Calculated properties

1. FeCoNi2 (R-3m): SevenNet-l3i5 (machine-learned potential) incompressibility 124 GPa
2. Al3As3N8 (Pm): rev-vdW-DF2 calculated bandgap 0.96 eV
3. CoCrS2Br2, sheet: r2SCAN calculated bandgap 0.15 eV
4. MoReP2Cl2 (Cm), (100)-plane biaxial strain: -1.5%: PBE+D3(BJ) density of states within about 0.2 eV of the Fermi energy 0.478 states/eV per atom, strain energy per atom 5.464 meV per atom, mean biaxial stress (tension positive) -3.217 GPa
5. MnRu2Al (I4/mmm), in the MnFe2Al lattice: LDA density of states within about 0.4 eV of the Fermi energy 0.358 states/eV per atom, maximum atom-resolved spin moment 1.949 μ_B
6. B2 CoFe (Pm-3m), under uniaxial strain of -1% in the [110] direction: PBE lowest zone-centre optic mode frequency (negative when imaginary) 238.0 1/cm
7. zircon-type HfSiO4: MACE-MPA-0 (machine-learned potential) volume 11.0 Å3/atom; vs lab value: volume 10.73 Å³/atom (diffraction)
8. TiCrSe3 (R3c): LDA (remark: doubtful: it includes the strain energy of another functional's geometry) formation energy from the elements -0.72 eV atom⁻¹
9. WCrO6 (P4/mmm): SCAN density of states within about 0.2 eV of the Fermi energy 0.392 states/eV per atom
10. M-type YTaO4: PBE shortest interatomic distance involving Ta 1.878 Å
11. cubic HfO2 (Fm-3m), at 6 GPa: MS2 conduction-band effective mass 0.83 m_e
12. trigonal Se (P3221): PBEsol volume 24.0 Å3/atom; vs lab value: volume 27.26 Å³/atom (diffraction)
13. CdZnSeTe (P3m1): HSE06@PBE calculated lowest direct bandgap 1.544 eV
14. In4BP5 (Cm), (001)-plane biaxial strain: +1%: PBE (remark: doubtful: the gap is so narrow that the bands may be inverted) conduction-band effective mass 0.29 m_e
15. Pb2TiRuO6 (P4/mmm): LDA elastic stiffness c33 375.9 GPa, elastic stiffness c44 81.73 GPa, ν (Hill average) 0.316, longitudinal wave velocity of the polycrystalline aggregate 5.982 km/s, polycrystalline transverse sound velocity 3.101 km/s, ΘD (elastic) 455.2 K
16. hexagonal BN, (0001)-plane biaxial strain: -1%: GFN1-xTB (tight binding) strain energy per atom 6.399 meV per atom, mean biaxial stress (tension positive) -11.41 GPa